Simulation summary

According to GFN1-xTB (tight binding), ordered In0.75Al0.25N in R3m (under biaxial strain of -2% in the (10-10) plane) has a cell volume per atom of 16 Å3/atom. At the RPBE level, Pt2Ni6GeSi7 in Pm (at 15 gigapascals) shows a N(E) within ~0.4 eV of E_F of 0.271 states/eV per atom. According to PBE+D3(BJ), VSnS4 in C2/m (uniaxial [001] strain of +2.4%, laterally clamped) has a N(E) within ~0.2 eV of E_F of 0.462 states/eV per atom, an electron spin polarization in an energy window around E_F of 53.83 %, a largest atomic spin magnetic moment of 0.746 μ_B, a strain energy of 4.609 meV/atom and a σ_uniaxial (tensile > 0) of 3.281 GPa. According to r2SCAN meta-GGA, LaB4 in P4/mbm has a heat of formation of -0.6 eV per atom. According to r2SCAN meta-GGA, BiSbTe3 in R3m (at 8 gigapascals) has a N(E) within ~0.2 eV of E_F of 0.476 states/eV per atom. According to PBE0@PBE, InAlO3 in R3c (under biaxial strain of +4.5% in the (0001) plane) has a calculated band gap of 3.9 eV. According to PBE+D3, CsH2SbO4 in P2_1 (-2.25% biaxial strain in (001), no Poisson relaxation) has a m_e* of 0.61 m_0. At the DFT (PBE) level, a sheet of Ge2S2TeSe (+1.6% biaxial strain in its plane) shows a N(E) within ~0.2 eV of E_F of 0.322 states/eV per atom, a strain energy of 5.049 meV/atom and a mean in-plane 2D stress (positive = tensile) of 1.349 N/m. According to DFT (PBE), MgZn3SnO6 in R3m (under uniaxial strain of +1% in the [1-100] direction) has a cell volume per atom of 12 Å3/atom. According to DFT (PBEsol), BaCa2Ti3O9 in Cmmm (keeping the BaSr2Ti3O9 lattice) has a mean distance to the closest neighbouring atom of 2.103 Å and a ⟨d_NN⟩ (Ca site, 12-fold coordination) of 2.754 Å. According to r2SCAN meta-GGA, TaCrN2 in Imm2 has a mass density of 11.35 g/cm³, a mean distance to the closest neighbouring atom of 2.116 Å, a unit-cell parameter a of 2.881 Å, a lattice parameter b of 5.464 Å, a unit-cell parameter c of 4.851 Å and a ⟨d_NN⟩ (Cr site, 6-fold coordination) of 2.135 Å. At the HSE06@PBE level, SbBN2 in R3 shows a calculated minimum direct band gap of 3.561 eV. At the AM05 level, 2H-CuGaO2 in P63/mmc (-0.8% biaxial strain in the (0001) plane) (remark: without LO-TO splitting) shows an ω_max(Γ) of 744 cm-1. Measurements on unstrained CuGaO2 (rhombohedral delafossite, R-3m) find a highest zone-centre phonon of 729 cm⁻¹ (Raman spectroscopy). At the RPBE level, Pb3GeSi2N8 in Pm (on the lattice of Sn3GeSi2N8) shows a calculated minimum direct band gap of 0.215 eV. According to PBE+D3(BJ), In4P2AsSb in P-4m2 (+1.5% biaxial strain in (001), no Poisson relaxation) has a lowest Γ-point phonon frequency excluding acoustic modes (imaginary reported as negative) of 54.33 cm-1. According to rigid-ion Morse (force field), MgZn5O6 in R3 (under biaxial strain of -1% in the (0001) plane) has a cell volume per atom of 12 Å3/atom. At the r2SCAN meta-GGA level, an ultrathin sheet of ordered W0.5Mo0.5Te2 shows a VBM depth below vacuum of 5.0 eV. At the DFT (PBEsol) level, MnCoAl2 in P4/mmm (under biaxial strain of -2.4% in the (110) plane) shows a N(E) within ~0.2 eV of E_F of 0.624 states/eV per atom, a mean magnitude of the group velocity on the Fermi surface of 3.196 10⁵ m/s, an electron spin polarization in an energy window around E_F of -60.10 %, a largest atomic spin magnetic moment of 1.490 μ_B, a strain energy of 12.63 meV/atom and a direction-averaged in-plane stress σ_ip (positive for tension) of -7.349 GPa. At the HSE06@PBE level, an ultrathin sheet of SnBiSbTe4 (remark: doubtful: the step to a band edge, which was taken from another method's bands, may not hold here) shows a calculated band gap of 0.8 eV. According to DFT (PBE), CaRuO2S in P4/mmm has a cell volume per atom of 15 Å3/atom. At the DFT (PBEsol) level, YSc2N3 in P-3m1 (under biaxial strain of +0.5% in the (0001) plane) shows a unit-cell parameter a of 3.272 Å, a unit-cell parameter c of 15.91 Å, a mass density of 4.970 g/cm³, a mean distance to the closest neighbouring atom of 2.293 Å, a minimum first-shell distance around Y of 2.371 Å and a maximum distance from Y to its first-shell neighbors of 2.371 Å. According to DFT (PBEsol), CdMn2O3 in C2/m (spins alternating (010) planes) has a largest atomic spin magnetic moment of 4.394 μ_B and a ΔE vs. FM start of -59.89 meV per Mn atom. According to PET-OMAD-S (machine-learned potential), HfNbN2 in P-6m2 has a cell volume per atom of 11 Å3/atom. According to SCAN, LuHf2Zr in Pmm2 has a heat of formation of 0.0 eV per atom.